Computed values

Ca2Al2O5 (Ima2) / r2SCAN0 / volume: 11.1 Å³ per atom
MoAu3 (R-3m) / r²SCAN / volume: 16.9 Å³ per atom
Nb₂Ru₂CN (Imm2, orthorhombic) / GGA-PBEsol / volume: 12.3 Å³ per atom
TaVCo₂Sb₂ (P-4m2, tetragonal) / TM / volume: 16.7 Å³ per atom
Mg2SiO4 (Fd-3m), +3% biaxial strain in the (110) plane / r²SCAN / volume: 9.8 Å³ per atom [measured: unstrained Mg2SiO4 (Fd-3m): volume = 9.36 Å³/atom (diffraction)]
La2CuNiSb2 (P-6m2) / PET-OMat-S (machine-learned potential) / volume: 24.4 Å³ per atom
Sn4CdTe5 (I4/m) / HSE / volume: 31.3 Å³ per atom
Pt₃O₈ (R-3, rhombohedral) / HSE / volume: 10.4 Å³ per atom
YNi₂Ge₂ (I4/mmm, tetragonal) / LAK / volume: 16.5 Å³ per atom
ordered Ba₀.₅Ca₀.₅AgAs (P-3m1, trigonal), +2% biaxial strain parallel to (11-20) / GGA-PBEsol / volume: 24.6 Å³ per atom
Bi₂OS₂ (P4/nmm, tetragonal), +3% biaxial strain parallel to (001) / r2SCAN+D3(BJ) / volume: 22.4 Å³ per atom
ScAgZnAl (F-43m, cubic), +2% biaxial strain parallel to (001) / HSE / volume: 17.4 Å³ per atom
purple plague (AuAl₂) (Fm-3m, cubic), -1% biaxial strain parallel to (111) / SCAN / volume: 17.6 Å³ per atom [measured: unstrained AuAl2 (Fm-3m): volume = 18.00 Å³/atom (diffraction)]
Ge₄C (R3m, rhombohedral) / r2SCAN+SOC / volume: 18.4 Å³ per atom
delta-AuSn (P6₃/mmc, hexagonal), uniaxial [0001] strain of -0.5% / MS2 / volume: 22.3 Å³ per atom [measured: unstrained AuSn (P63/mmc): volume = 22.35 Å³/atom (diffraction)]
As2S2Se (R-3m) / r2SCAN+D3(BJ) / volume: 21.1 Å³ per atom
ordered Cd₀.₇₅Mg₀.₂₅S₀.₅Se₀.₅ (R3m, rhombohedral) / DFT-LDA / volume: 25.1 Å³ per atom
SrAuO₂ (C2/m, monoclinic) / TM / volume: 15.7 Å³ per atom
Cd₂Al (Cmmm, orthorhombic) / GGA-PBEsol / volume: 19.8 Å³ per atom
alpha-Bi₂SeO₅ (Aem2, orthorhombic), +3% biaxial strain parallel to (001) / SevenNet-l3i5+D3(BJ) (machine-learned potential) / volume: 16.7 Å³ per atom [measured: unstrained Bi2SeO5 (Aem2): volume = 15.91 Å³/atom (293 K, diffraction)]
CsCl-type LuZn / r2SCAN+SOC / volume: 20.6 Å³ per atom [measured: volume = 21.27 Å³/atom (diffraction)]
Sc₂Al₃Ge (R-3m, rhombohedral) / MACE-MPA-0 (machine-learned potential) / volume: 18.1 Å³ per atom
TiSiO4 (Cmmm), at 15 GPa / revTPSS / volume: 8.8 Å³ per atom
AgAl5 (P-3m1) / OFR2 / volume: 16.0 Å³ per atom
TiAgAl₂ (Fm-3m, cubic) / N12 / volume: 16.2 Å³ per atom
Rb₂KPdF₆ (I4/m, tetragonal) / r²SCAN / volume: 17.9 Å³ per atom
CMo₂ (P-3m1, trigonal) / BEEF-vdW / volume: 12.6 Å³ per atom
Ag2SnSTe2 (P3m1) / r²SCAN / volume: 24.3 Å³ per atom
Ta3Sn (Pm-3n) / PET-OMat-S (machine-learned potential) / volume: 18.8 Å³ per atom [measured: volume = 18.36 Å³/atom (diffraction)]
ordered BaHf₀.₅Ti₀.₅RhP₂ (C222, orthorhombic) / r2SCAN+SOC / volume: 21.5 Å³ per atom
Au₅Al (Cmmm, orthorhombic) / MACE-MPA-0 (machine-learned potential) / volume: 17.5 Å³ per atom
MgScZr2N (P4/mmm) / MS-PBEl / volume: 18.5 Å³ per atom